Crystal; Symmetry; Case; Method; Remark; Result; measured
CoFe7; I4/mmm; -; SevenNet-0 (machine-learned potential); -; "shear modulus (Hill average) 45.82 GPa; Young's modulus (Hill average) 118.3 GPa; elastic constant C11 235.2 GPa; elastic constant C12 -10.64 GPa; elastic constant C13 75.84 GPa; elastic constant C33 108.1 GPa"; -
Hf3Sr4O10; I4/mmm; -; MACE-MPA-0 (machine-learned potential); -; "shear modulus (Hill average) 84.02 GPa; Young's modulus (Hill average) 210.9 GPa; elastic constant C11 295.8 GPa; elastic constant C12 63.62 GPa; elastic constant C13 75.97 GPa; elastic constant C33 270.1 GPa"; -
Au; -; -; EAM (force field); -; "shear modulus (Hill average) 27.53 GPa; Young's modulus (Hill average) 78.30 GPa; elastic constant C11 186.5 GPa; elastic constant C12 157.5 GPa; elastic constant C44 42.21 GPa; Poisson's ratio (Hill average) 0.422"; shear modulus = 27 GPa (fcc), Young's modulus = 77 GPa (298 K, commercial purity), C11 = 192.3 GPa (fcc, 298 K), C12 = 162 GPa (cubic, single crystal, 298 K, adiabatic), C44 = 42.4 GPa (fcc, single crystal, 300 K), Poisson's ratio = 0.42 (hard drawn)
Rh12ZrHfY2; I4/mmm; -; PET-OMat-S (machine-learned potential); -; "shear modulus (Hill average) 83.77 GPa; Young's modulus (Hill average) 216.0 GPa; elastic constant C11 241.8 GPa; elastic constant C12 131.0 GPa; elastic constant C13 135.0 GPa; elastic constant C33 252.5 GPa"; -
TaFe4Hg; F-43m; -; MACE-MPA-0 (machine-learned potential); -; "shear modulus (Hill average) 84.17 GPa; Young's modulus (Hill average) 222.5 GPa; elastic constant C11 306.5 GPa; elastic constant C12 158.6 GPa; elastic constant C44 91.77 GPa; Poisson's ratio (Hill average) 0.322"; -
InCuSeS; P-4; -; PET-MAD-S 1.6 (machine-learned potential); -; "shear modulus (Hill average) 22.15 GPa; Young's modulus (Hill average) 59.49 GPa; elastic constant C11 78.66 GPa; elastic constant C12 54.34 GPa; elastic constant C13 55.48 GPa; elastic constant C33 80.46 GPa"; -
Cs2SI2Br4; I4/mmm; -; PET-MAD-S 1.6 (machine-learned potential); -; "shear modulus (Hill average) 5.36 GPa; Young's modulus (Hill average) 13.91 GPa; elastic constant C11 19.40 GPa; elastic constant C12 5.60 GPa; elastic constant C13 9.77 GPa; elastic constant C33 14.12 GPa"; -
Mo3Rh4Co; Cmm2; -; MACE-MPA-0 (machine-learned potential); -; "shear modulus (Hill average) 101.7 GPa; Young's modulus (Hill average) 266.2 GPa; Poisson's ratio (Hill average) 0.308; longitudinal speed of sound in a polycrystal 5.794 km/s; transverse speed of sound in a polycrystal 3.049 km/s; elastic Debye temperature 417.4 K"; -
ZnGe3C2; P3m1; -; PET-MAD-S 1.6 (machine-learned potential); -; "shear modulus (Hill average) 38.46 GPa; Young's modulus (Hill average) 101.8 GPa; elastic constant C11 144.8 GPa; elastic constant C12 72.20 GPa; elastic constant C13 64.98 GPa; elastic constant C33 170.4 GPa"; -
B27-TiB; -; -; PET-MAD-S 1.6 (machine-learned potential); -; "shear modulus (Hill average) 155.4 GPa; Young's modulus (Hill average) 356.0 GPa; Poisson's ratio (Hill average) 0.145; longitudinal speed of sound in a polycrystal 9.044 km/s; transverse speed of sound in a polycrystal 5.825 km/s; elastic Debye temperature 865.7 K"; Young's modulus = 371 GPa, Debye temperature = 662 K (calorimetric, traces of TiB2, low-temperature specific heat)
ZnCd2MgSe4; P-42m; -; PET-MAD-S 1.6 (machine-learned potential); -; "shear modulus (Hill average) 19.20 GPa; Young's modulus (Hill average) 51.19 GPa; elastic constant C11 66.96 GPa; elastic constant C12 42.45 GPa; elastic constant C13 43.72 GPa; elastic constant C33 65.60 GPa"; -
LiNaFr2Te2; P-4m2; -; PET-MAD-S 1.6 (machine-learned potential); -; "shear modulus (Hill average) 5.76 GPa; Young's modulus (Hill average) 15.17 GPa; elastic constant C11 23.91 GPa; elastic constant C12 8.50 GPa; elastic constant C13 11.07 GPa; elastic constant C33 16.67 GPa"; -
Zr6MoCu; Pmmm; -; MACE-MPA-0 (machine-learned potential); -; "shear modulus (Hill average) 35.57 GPa; Young's modulus (Hill average) 95.63 GPa; Poisson's ratio (Hill average) 0.344; longitudinal speed of sound in a polycrystal 4.595 km/s; transverse speed of sound in a polycrystal 2.238 km/s; elastic Debye temperature 272.8 K"; -
KIBr2; P63/mmc; -; PET-MAD-S 1.6+D3(BJ) (machine-learned potential); doubtful: it relaxed to a cell whose proportions differ from the given one's by over 8%; "shear modulus (Hill average) 1.01 GPa; Young's modulus (Hill average) 2.92 GPa; elastic constant C11 9.04 GPa; elastic constant C12 8.01 GPa; elastic constant C13 12.51 GPa; elastic constant C33 31.65 GPa"; -
Ge2SeTe; P4/mmm; -; PET-OMat-S (machine-learned potential); -; "shear modulus (Hill average) 31.18 GPa; Young's modulus (Hill average) 78.09 GPa; elastic constant C11 92.50 GPa; elastic constant C12 56.27 GPa; elastic constant C13 8.69 GPa; elastic constant C33 140.6 GPa"; -
Cu; -; -; PET-MAD-S 1.6 (machine-learned potential); -; "shear modulus (Hill average) 44.27 GPa; Young's modulus (Hill average) 119.5 GPa; elastic constant C11 164.2 GPa; elastic constant C12 115.9 GPa; elastic constant C44 66.29 GPa; Poisson's ratio (Hill average) 0.349"; shear modulus = 48 GPa (fcc), Young's modulus = 120 GPa (293 K, soft), C11 = 170.2 GPa (single crystal), C12 = 121 GPa (fcc, single crystal, 298 K), C44 = 75.4 GPa (at room temperature, by averaging published measurements, on single crystals), Poisson's ratio = 0.36 (298 K)
Ga5AsSb4; I-4; -; DFT (PBEsol); -; "shear modulus (Hill average) 32.02 GPa; Young's modulus (Hill average) 80.14 GPa; elastic constant C11 90.46 GPa; elastic constant C12 32.22 GPa; elastic constant C13 38.53 GPa; elastic constant C33 84.31 GPa"; -
NaSbSe2; C2/c; on the lattice of NaSbS2; MACE-MPA-0 (machine-learned potential); -; "shear modulus (Hill average) 16.94 GPa; Young's modulus (Hill average) 43.33 GPa; Poisson's ratio (Hill average) 0.279; longitudinal speed of sound in a polycrystal 3.317 km/s; transverse speed of sound in a polycrystal 1.837 km/s; elastic Debye temperature 208.3 K"; -
Pb2CaTe3; P-3m1; on the lattice of SrPb2Te3; DFT (PBEsol); -; "shear modulus (Hill average) 22.35 GPa; Young's modulus (Hill average) 55.33 GPa; elastic constant C11 62.68 GPa; elastic constant C12 16.53 GPa; elastic constant C13 25.63 GPa"; -
NiCo4Pt3; Pm; -; MACE-MPA-0 (machine-learned potential); -; "shear modulus (Hill average) 96.46 GPa; Young's modulus (Hill average) 253.4 GPa; Poisson's ratio (Hill average) 0.314; longitudinal speed of sound in a polycrystal 5.029 km/s; transverse speed of sound in a polycrystal 2.621 km/s; elastic Debye temperature 371.3 K"; -
SrAg2F8; I422; -; PET-MAD-S 1.6 (machine-learned potential); -; "shear modulus (Hill average) 10.54 GPa; Young's modulus (Hill average) 28.44 GPa; elastic constant C11 37.15 GPa; elastic constant C12 27.34 GPa; elastic constant C13 24.46 GPa; elastic constant C33 61.54 GPa"; -
B7Bi3As2Sb2; R3m; -; PET-MAD-S 1.6 (machine-learned potential); -; "shear modulus (Hill average) 79.20 GPa; Young's modulus (Hill average) 186.8 GPa; elastic constant C11 209.0 GPa; elastic constant C12 47.27 GPa; elastic constant C13 30.03 GPa; elastic constant C33 241.3 GPa"; -
bcc Fe; -; -; SevenNet-l3i5 (machine-learned potential); -; "shear modulus (Hill average) 56.67 GPa; Young's modulus (Hill average) 143.7 GPa; elastic constant C11 134.7 GPa; elastic constant C12 87.29 GPa; elastic constant C44 100.2 GPa; Poisson's ratio (Hill average) 0.268"; shear modulus = 81.6 GPa (bcc), Young's modulus = 210 GPa (welded), C11 = 237 GPa (bcc, 250 K), C12 = 141 GPa (α, single crystal), C44 = 116 GPa (bcc, 250 K), Poisson's ratio = 0.293 (293 K, soft)
GaInAg2Sr12; Cmmm; -; MACE-MPA-0 (machine-learned potential); -; "shear modulus (Hill average) 10.56 GPa; Young's modulus (Hill average) 26.60 GPa; Poisson's ratio (Hill average) 0.260; longitudinal speed of sound in a polycrystal 3.035 km/s; transverse speed of sound in a polycrystal 1.729 km/s; elastic Debye temperature 163.8 K"; -